Calculated properties

When Cu2 Nb1 Pd2 (C2/m) is calculated with DFT (r2SCAN), the cell volume per atom is 14.1 A^3/atom.

When Ir1 P1 Y1 (I4_1md) is calculated with DFT (r2SCAN), the cell volume per atom is 18.7 A^3/atom.

We ran r2SCAN+rVV10 on C18H17NO4 (P-1) and found that its cell volume per atom is 9.3 A^3/atom.

We ran DFT (r2SCAN) on La1 Mg1 O6 Ra1 Ru1 (I-4) and found that its cell volume per atom is 13.0 A^3/atom.

We ran r2SCAN+rVV10 on Cs6H5I (C2/m) and found that its cell volume per atom is 36.0 A^3/atom.

We ran DFT (r2SCAN) on Rh1 S2 (Pnma) and found that its cell volume per atom is 16.7 A^3/atom. As measured, Rh1 S2 (Pa-3) has a volume of 14.40 Å³/atom (diffraction).

When C1 Cr2 Pd2 (R-3m) is calculated with DFT (r2SCAN), the cell volume per atom is 12.2 A^3/atom.

We ran DFT (r2SCAN) on In1 Sn2 Sr2 (C2/m) and found that its cell volume per atom is 32.4 A^3/atom.

We ran r2SCAN+rVV10 on B1 Cs2 Ga1 Se4 (C2) and found that its cell volume per atom is 31.2 A^3/atom.

We ran r2SCAN+rVV10 on C20H14ClNO3 (P-1) and found that its cell volume per atom is 9.8 A^3/atom.

When As2 La1 Pt2 (P4/nmm) is calculated with DFT (r2SCAN), the cell volume per atom is 19.8 A^3/atom.

When Cr1 Pt12 Sn3 (P4/mmm) is calculated with DFT (r2SCAN), the cell volume per atom is 15.9 A^3/atom.

We ran DFT (r2SCAN) on Fe1 Rh1 Ta1 Zn1 (F-43m) and found that its cell volume per atom is 13.9 A^3/atom.

We ran DFT (r2SCAN) on Ru3Ir (P63/mmc) and found that its cell volume per atom is 13.7 A^3/atom.

We ran r2SCAN+rVV10 on Y3Sc2Sb3 (P63/mcm) and found that its cell volume per atom is 25.3 A^3/atom.

When Rb3AgCu2Br8 (P-3m1) is calculated with r2SCAN+rVV10, the cell volume per atom is 31.5 A^3/atom.

When NaPd3Ge2 (Imma) is calculated with DFT (r2SCAN), the cell volume per atom is 17.6 A^3/atom.

We ran DFT (r2SCAN) on Ag1 Zn17 Zr1 (R3m) and found that its cell volume per atom is 15.0 A^3/atom.

We ran r2SCAN+U on Cs2UI2Cl4 (I4/mmm) and found that its cell volume per atom is 40.0 A^3/atom.

We ran DFT (r2SCAN) on KNb3O8 (Pmmn) and found that its cell volume per atom is 15.6 A^3/atom. Experimentally, KNb3O8 (Cmcm) has a volume of 14.91 Å³/atom (diffraction).

When Au1 Bi1 Ca2 (P4/mmm) is calculated with r2SCAN+rVV10, the cell volume per atom is 26.6 A^3/atom.

When C6H4N2S4 (P2_1/c) is calculated with r2SCAN+rVV10, the cell volume per atom is 13.4 A^3/atom. Experiment gives it a volume of 14.06 Å³/atom (291 K, diffraction).

We ran DFT (r2SCAN) on CePt2In7 (I4/mmm) and found that its cell volume per atom is 23.4 A^3/atom.

We ran DFT (r2SCAN) on Ca2 N1 Pd1 (Cmcm) and found that its cell volume per atom is 18.9 A^3/atom.